Within HSE06 hybrid DFT, MgPt3O6 [Cmmm] is found to have a calculated Eg of 1.35 eV.
Within HSE06 hybrid DFT, BaCaHgSb2 [Cmc21] is found to have a calculated Eg of 0.34 eV.
Ba4Fe4O11 (barium iron oxide) [I4/mmm] was studied in r2SCAN meta-GGA, where its calculated Eg equals 1.07 eV.
Within HSE06+D3, PbPTe3 [R-3] is found to have a calculated Eg of 1.27 eV.
CaOsB2 (calcium osmium boride) [Pnma] was studied in HSE06 hybrid DFT, where its calculated Eg equals 0.00 eV.
BaPb2F6 (barium lead fluoride) [Immm] was studied in HSE06 hybrid DFT, where its calculated Eg equals 5.81 eV.
Within r2SCAN+U, Rb3CuO2 (rubidium copper oxide) [P21/c] is found to have a calculated Eg of 2.15 eV.
Measurements on Bi2TeSe2 (alloy, R-3m) find a band gap of 0.25 eV (ARPES at 10-80 K). Within GW (G0W0@r2SCAN), Bi2TeSe2 [R3m] (start: r²SCAN) is found to have a calculated Eg of 1.05 eV.